Benchmark for C2H6O (Pc)

Volume. In the lab it is 8.29 Å³/atom (87 K, diffraction). Calculations give 7.6 Å³/atom with r²SCAN+rVV10.